Calculated properties

compound & symmetry & case & theory & remark & mean atomic volume [A^3/atom] & measured \\
\hline
SiSn & P3m1 & - & DFT-LDA & - & 26.2 & - \\
Bi$_{2}$O$_{13}$Pb$_{4}$Sn$_{2}$ & Imm2 & - & DFT (PBEsol) & - & 15.1 & - \\
anti-CdCl2-type dicesium oxide & - & biaxial ε$_{∥}$ = -2.25%, (0001) plane & r2SCAN meta-GGA & - & 33.6 & unstrained Cs2O (R-3m): volume = 33.10 Å³/atom (diffraction) \\
AlAsIn$_{2}$N$_{2}$ & Pm & biaxial ε$_{∥}$ = -0.8%, (010) plane & DFT (PBEsol) & - & 16.8 & - \\
GaInSSe & P3m1 & biaxial ε$_{∥}$ = +1.5%, (0001) plane & PBE+D3(BJ) & - & 25.7 & - \\
Ge$_{2}$SSe & Pmmn & - & MACE-MPA-0 (machine-learned potential) & - & 22.3 & - \\
In (indium metal) & Cmme & pressure: 1 GPa & CHGNet 0.3.0 (machine-learned potential) & doubtful & 26.9 & In (I4/mmm) at ambient pressure: volume = 26.14 Å³/atom (diffraction) \\
Ni$_{2}$OS & P$\bar{6}$m2 & pressure: 10 GPa & DFT (PBEsol) & - & 10.1 & - \\
W2CoNi & Fm-3m & at 6 GPa & EAM (force field) & - & 13.4 & - \\
Ga2ScAlO6 & R3 & - & DFT (PBE) & - & 10.2 & - \\
C$_{2}$Se$_{2}$Zn & Pc & pressure: 6 GPa & LDA+U & - & 13.3 & - \\
cubic RbPbBr3 & Pm-3m & - & SevenNet-0 (machine-learned potential) & - & 42.8 & - \\
Nb$_{3}$O$_{9}$Pb$_{2}$Sn & P$\bar{3}$m1 & biaxial ε$_{∥}$ = +1.6%, (0001) plane & PET-OMAD-S (machine-learned potential) & - & 13.3 & - \\
N$_{3}$TaTiW & Pm & pressure: 1.5 GPa & rev-vdW-DF2 & - & 10.1 & - \\
HfSiO$_{4}$ (hafnium(IV) silicate) & Cmmm & - & r2SCAN+D3(BJ)-ATM & - & 10.1 & HfSiO4 (I41/amd): volume = 10.73 Å³/atom (diffraction) \\
AlAsInP & Cc & - & PET-OMat-S (machine-learned potential) & - & 24.8 & - \\